## chalcopyrite CuGaS2 in I-42d
GGA-PBEsol results
bulk modulus K: 87 GPa
measured: bulk modulus = 97 GPa (chalcopyrite)

## tantalum(III) nitride in No. 221
GGA-PBEsol results
average volume per atom: 12.5 Å³ per atom
measured: TaN (P6/mmm): volume = 11.31 Å³/atom (diffraction)